First-principles data

Compound, Symmetry, Case, Method, Remark, Result, experimental value
C20H28I2O4, P21/c, -, HSE06+D3(BJ), -, formation energy -0.24 eV/atom, -
ZnSe, P-3m1, -, rev-vdW-DF2, -, bulk modulus 29 GPa, "ZnSe (zincblende, F-43m): bulk modulus = 60 GPa"
NaBaAgGeS4, I-4, -, PET-OMat-S (machine-learned potential), without LO-TO splitting, highest zone-center phonon 361 cm-1, -
Cu2CdGeTe4, I-4, -4.5% biaxial strain in the (001) plane, HSE06 hybrid DFT, -, calculated smallest direct gap 0.431 eV, -
In3Al2N4Sb, R3m, at 3 GPa, PET-MAD-S 1.6 (machine-learned potential), -, volume 16.0 Å³/atom, -
Cu2CdTiSe4, Pmm2, -, HSE06 hybrid DFT, -, calculated band gap 1.09 eV, -
C8H10ClNO, P-1, -, rVV10, -, shear modulus (Hill average) 6.57 GPa; Young's modulus (Hill average) 17.54 GPa; Poisson's ratio (Hill average) 0.336, -
Pb2YNbO6, C2/m, -, MACE-MPA-0 (machine-learned potential), -, formation energy -2.40 eV/atom, -
Fe5In, Cmmm, -, HSE06 hybrid DFT, -, magnetic moment 2.42 μB/atom, -
double perovskite cesium sodium indium chloride, -, -, PBEsol+U+D3(BJ), -, Poisson's ratio (Hill average) 0.264; longitudinal speed of sound in a polycrystal 3.479 km/s; transverse speed of sound in a polycrystal 1.970 km/s; elastic Debye temperature 216.0 K, -
NiCo6Ag, P4/mmm, at 3 GPa, HSE06 hybrid DFT, doubtful: the cell isn't fully relaxed, density of states within about 0.2 eV of the Fermi level 0.290 states/eV per atom; spin polarisation near the Fermi level -37.18 %; largest spin moment on one atom 2.137 μB, -
C10H14N4O3, P-1, at 2 GPa, HSE06+D3(BJ), doubtful: the cell isn't fully relaxed, volume 8.3 Å³/atom, "C10H14N4O3 (P-1) at ambient pressure: volume = 9.83 Å³/atom (298 K, diffraction)"
In5GaP2As4, P4mm, at 4.5 GPa, DFT (PBEsol), -, density of states within about 0.4 eV of the Fermi level 0.454 states/eV per atom, -
LiGeNO, Pmmn, -, r2SCAN meta-GGA, -, formation energy -1.18 eV/atom, -
Zn2AlNSe2, Cmc21, -, PBEsol+D3(BJ), -, electron effective mass 0.15 m_e, -
HfTiZr2Se2Te6, P1, -, DFT-LDA, doubtful: it includes the strain energy of another functional's geometry, formation energy -0.91 eV/atom, -
zircon-type hafnium(IV) silicate, -, "+1% biaxial strain in the (001) plane, other dimensions held", r2SCAN-L, -, calculated smallest direct gap 5.801 eV, -
RbInBiH, P3m1, -, optB88-vdW, -, shear modulus (Hill average) 11.62 GPa; Young's modulus (Hill average) 29.14 GPa; elastic constant C11 49.46 GPa; elastic constant C12 18.45 GPa; elastic constant C13 10.68 GPa; elastic constant C33 20.18 GPa, -
Sr2SnO4 (distrontium stannate), P21/c, -, r2SCAN meta-GGA, -, shortest distance from O to its first shell of neighbours 1.937 Å; longest distance from O to its first shell of neighbours 1.986 Å, -
BaRu2AsP, I4mm, -, DFT (PBEsol), without LO-TO splitting, highest zone-center phonon 372 cm-1, -
MnPtP, P4/nmm, -, DFT (PBEsol), -, magnetic moment 0.68 μB/atom, -
HfTeSe4, C2/m, -, DFT-LDA, -, volume 24.6 Å³/atom, -
Mg2CuInSe4, P1, P1 order with 54% unlike pairs, HSE06 hybrid DFT, doubtful: it includes the strain energy of another functional's geometry, energy relative to the Cm order with 46% unlike pairs 15.84 meV/atom, -
ordered Cs0.5Rb1.5S, P-4m2, -, DFT (PBEsol), -, volume 39.1 Å³/atom, -